Computed values

With Stillinger-Weber (force field), we obtain for Cd₂Zn₄SSe₅ (space group No. 8) an average volume per atom of 23.9 Å^3/atom.
With r²SCAN, we obtain for Rh₄CuNiAl₆ (space group No. 12) an average volume per atom of 13.0 Å^3/atom.
With PBEsol, we obtain for Ba₂RuZnO₆ (space group No. 225) (remark: not the ground state) an average volume per atom of 12.9 Å^3/atom.
When unstrained Ni2CuSn (Fm-3m) is measured, the volume is 13.05 Å³/atom (diffraction). With HSEsol, we obtain for Ni₂CuSn (space group No. 225) (-3% biaxial strain in the (111) plane) an average volume per atom of 12.1 Å^3/atom.
With PBEsol, we obtain for Ca₂RuPdZn (space group No. 44) an average volume per atom of 20.1 Å^3/atom.
Calculations on C18H12As4 (space group P-1) with r2SCAN+D3(BJ) yield an average volume per atom of 13.1 Å^3/atom.
With PBEsol, we obtain for BaMg₅Cd₂ (space group No. 71) an average volume per atom of 26.5 Å^3/atom.
With PET-OMat-S+D3(BJ) (machine-learned potential), we obtain for CaSn₂O₅ (space group No. 15) an average volume per atom of 14.2 Å^3/atom.
When IrGe (Pnma) is measured, the volume is 15.37 Å³/atom (diffraction). With PBEsol, we obtain for IrGe (space group P63mc) an average volume per atom of 20.5 Å^3/atom.
With r²SCAN, we obtain for Ag₂NiAu (space group No. 123) (at 4.5 GPa) an average volume per atom of 15.1 Å^3/atom.
Calculations on ordered Sb₂AsTe₀.₅S₁.₅ (space group No. 8) (+1.6% uniaxial strain along [010]) with r2SCAN+D3(BJ) yield an average volume per atom of 26.1 Å^3/atom.
Calculations on BaSr₂O₃ (space group No. 12) with r2SCAN+D4 yield an average volume per atom of 18.4 Å^3/atom.
Calculations on ordered Ga₀.₂Al₀.₈P₀.₂As₀.₈ (space group No. 160) with PBEsol yield an average volume per atom of 22.4 Å^3/atom.
With vdW-DF3-opt1, we obtain for Hf₂PtS₆ (space group No. 164) an average volume per atom of 20.6 Å^3/atom.
In experiments on CCl3F3Si (C2/m) at ambient pressure, the volume is 21.24 Å³/atom (diffraction). Calculations on CCl₃F₃Si (space group No. 12) (at 1 GPa) with r2SCAN+D4 yield an average volume per atom of 18.9 Å^3/atom.
Experiment gives unstrained UCdO4 (Cmmm) a volume of 14.09 Å³/atom (diffraction). With mBEEF, we obtain for rhombohedral UCdO₄ (+3% biaxial strain in the (0001) plane) an average volume per atom of 12.9 Å^3/atom.
With r²SCAN, we obtain for AuAlSe₂ (space group No. 122) an average volume per atom of 24.2 Å^3/atom.
With PBEsol, we obtain for ordered Ga₀.₅Al₀.₅Ni (space group No. 225) an average volume per atom of 11.8 Å^3/atom.
Calculations on MnFeRhGe (space group No. 216) with WC yield an average volume per atom of 12.5 Å^3/atom.
Calculations on Tl₂WBr₆ (space group No. 225) (-2% biaxial strain in the (111) plane) with r2SCAN+SOC yield an average volume per atom of 30.0 Å^3/atom.
Calculations on Pb₂BiNbO₆ (space group No. 12) with r²SCAN yield an average volume per atom of 15.1 Å^3/atom.
In the lab, SeO2 (P42/mbc) shows a volume of 14.65 Å³/atom (173 K, diffraction). Calculations on SeO2 (space group Pmc21) with HSE06+D3 yield an average volume per atom of 14.9 Å^3/atom.
Calculations on ordered Cs₂Cd₀.₅Zn₀.₅Ge (space group No. 12) (-1.5% biaxial strain in the (001) plane) with PET-OMAD-S (machine-learned potential) yield an average volume per atom of 37.5 Å^3/atom.
With HSE06, we obtain for LuCoGaO₄ (space group No. 8) an average volume per atom of 12.0 Å^3/atom.